DFT results

crystal  space group  case  method  result  experimental value
hexagonal Sc$_{3}$CoIn  P6$_{3}$/mmc, no. 194  -  r²SCAN  unit-cell edge length a 6.898 angstrom; c lattice constant 5.094 angstrom; mass density 4.882 g/cm³; average nearest-neighbour interatomic distance 2.610 angstrom  -
monoclinic Rb$_{2}$Al$_{2}$BiAsH$_{2}$  Pm, no. 6  -  HSE06  unit-cell edge length a 7.012 angstrom; lattice parameter b 12.91 angstrom; c lattice constant 7.384 angstrom; mass density 4.065 g/cm³; average nearest-neighbour interatomic distance 2.178 angstrom; conventional unit-cell parameter β 110.5 °  -
hexagonal MoP  P-6m2, no. 187  -2% biaxial strain in the (11-20) plane  r²SCAN  unit-cell edge length a 3.201 angstrom; c lattice constant 3.117 angstrom; mass density 7.485 g/cm³; average nearest-neighbour interatomic distance 2.420 angstrom; distance from phosphorus to the closest atom in its first coordination shell 2.420 angstrom; distance from phosphorus to the furthest atom in its first coordination sphere 2.436 angstrom  unstrained MoP (WC type, hexagonal, P-6m2): a = 3.23, c = 3.207 Å; unstrained MoP (hexagonal, P-6m2): density 7.34 g/cm³ (298 K)
trigonal Cr$_{2}$PdTe$_{6}$  P-31m, no. 162  -  PBEsol  unit-cell edge length a 6.669 angstrom; c lattice constant 5.673 angstrom; mass density 7.417 g/cm³; average nearest-neighbour interatomic distance 2.659 angstrom; distance from tellurium to the closest atom in its first coordination shell 2.652 angstrom; distance from tellurium to the furthest atom in its first coordination sphere 2.708 angstrom  -
orthorhombic Ti$_{2}$ZnGa$_{3}$  Cmmm, no. 65  -1.5% uniaxial strain along [100]  r²SCAN  unit-cell edge length a 3.736 angstrom; lattice parameter b 12.13 angstrom; c lattice constant 3.990 angstrom; mass density 6.800 g/cm³; average nearest-neighbour interatomic distance 2.675 angstrom; distance from titanium to the closest atom in its first coordination shell 2.678 angstrom  -
hexagonal ordered In$_{0.25}$Al$_{0.75}$S  P6$_{3}$mc, no. 186  +3% biaxial strain in the (0001) plane  HSE06+D3  unit-cell edge length a 3.731 angstrom; c lattice constant 32.11 angstrom; mass density 2.779 g/cm³; average nearest-neighbour interatomic distance 2.389 angstrom; distance from aluminum to the closest atom in its first coordination shell 2.353 angstrom; distance from aluminum to the furthest atom in its first coordination sphere 2.575 angstrom  -
monoclinic In$_{6}$S$_{7}$  P2$_{1}$/m, no. 11  -  r²SCAN  unit-cell edge length a 9.169 angstrom; lattice parameter b 3.909 angstrom; c lattice constant 17.37 angstrom; mass density 4.979 g/cm³; average nearest-neighbour interatomic distance 2.606 angstrom; conventional unit-cell parameter β 101.9 °  a = 9.09, b = 3.887 Å (crystal structure determination, on the paper's own axes)
Ti6CrSb2  Amm2  at 12 GPa  PBEsol  unit-cell edge length a 3.242 angstrom; lattice parameter b 12.33 angstrom; c lattice constant 7.118 angstrom; mass density 6.801 g/cm³; average nearest-neighbour interatomic distance 2.579 angstrom; distance from chromium to the closest atom in its first coordination shell 2.376 angstrom  -
MgRh4Al3  P4/mmm  -  r²SCAN  unit-cell edge length a 4.235 angstrom; c lattice constant 6.002 angstrom; mass density 7.974 g/cm³; average nearest-neighbour interatomic distance 2.584 angstrom  -
tetragonal BaCu$_{2}$P$_{2}$  I4/mmm, no. 139  -  r²SCAN  unit-cell edge length a 4.001 angstrom; c lattice constant 12.02 angstrom; mass density 5.633 g/cm³; average nearest-neighbour interatomic distance 2.543 angstrom  -
monoclinic AsS  C2/c, no. 15  at 4.5 GPa  rev-vdW-DF2  unit-cell edge length a 9.472 angstrom; lattice parameter b 8.321 angstrom; c lattice constant 8.713 angstrom; mass density 4.269 g/cm³; average nearest-neighbour interatomic distance 2.275 angstrom; distance from arsenic to the closest atom in its first coordination shell 2.271 angstrom  AsS (α, P21/c) at ambient pressure: density 3.506 g/cm³ (292 K); AsS (beta (high-temperature polymorph), monoclinic C2/c): a = 9.962, b = 9.313, c = 8.871 Å (single crystal, single-crystal X-ray diffraction, on the paper's own axes)
rhombohedral Zn$_{3}$Al$_{2}$S$_{5}$Se  R3, no. 146  +3% biaxial strain in the (0001) plane  HSE06  unit-cell edge length a 6.874 angstrom; c lattice constant 18.11 angstrom; mass density 3.290 g/cm³; average nearest-neighbour interatomic distance 2.310 angstrom; distance from selenium to the closest atom in its first coordination shell 2.406 angstrom; distance from selenium to the furthest atom in its first coordination sphere 2.406 angstrom  -